Calculated properties

[r²SCAN+rVV10] SnTi2BaO6 in R3m: energy of formation = -2.99 eV per atom
[r²SCAN] Nb2LiS4 in P-3m1: energy of formation = -1.38 eV per atom
[rev-vdW-DF2] rock-salt cesium chloride in Fm-3m: energy of formation = -2.14 eV per atom [observed: CsCl (II): formation enthalpy = -433 kJ/mol (298 K)]
[r²SCAN] Be2LiNaF6 in C2/c: energy of formation = -3.37 eV per atom
[r²SCAN] CuZr2 in I4/mcm: energy of formation = -0.11 eV per atom [observed: CuZr2 (I4/mmm): formation enthalpy = -33 kJ/mol (by calorimetry)]
[r²SCAN+rVV10] Ti7C4O4 in P-3m1: energy of formation = -1.95 eV per atom
[r²SCAN+rVV10] SnLi3Sb3Te7 in R3: energy of formation = -0.47 eV per atom
[r²SCAN+rVV10] Sn3PO4F3 in R3: energy of formation = -2.21 eV per atom
[r²SCAN+rVV10] In3Mg2Te5 in Immm: energy of formation = -0.61 eV per atom
[r²SCAN] BaF6 in Fddd: energy of formation = -1.73 eV per atom
[r²SCAN] lithium hexafluoroaurate (LiAuF6) in R-3: energy of formation = -1.64 eV per atom
[r²SCAN+rVV10] LaH in Fm-3m: energy of formation = -0.53 eV per atom
[r²SCAN+rVV10] K2Ge3O7 in Cmc2_1: energy of formation = -1.86 eV per atom
[r²SCAN] Ra2LaTaO6 in C2/m: energy of formation = -3.32 eV per atom
[r²SCAN] Zn2Ba3As2O2 in C2/m: energy of formation = -1.67 eV per atom
[r²SCAN+rVV10] BiBa3Br3 in Pm-3m: energy of formation = -2.01 eV per atom
[r²SCAN] Ti3NaN4 in C2/m: energy of formation = -1.56 eV per atom
[r²SCAN] ReRhPt in Imm2: energy of formation = -0.18 eV per atom
[r²SCAN+rVV10] Sn3Sc2S7 in C2/m: energy of formation = -1.16 eV per atom
[r²SCAN+rVV10] Ba2GeP in Pnma: energy of formation = -0.90 eV per atom
[r²SCAN+rVV10] Pb3I2Cl4 in P-3m1: energy of formation = -1.18 eV per atom
[r²SCAN+D4] WS4 in C2: energy of formation = -0.51 eV per atom
[r²SCAN] Ni2ZnGe2 in P-3m1: energy of formation = -0.20 eV per atom
[r²SCAN] BePd3 in P4/mmm: energy of formation = -0.39 eV per atom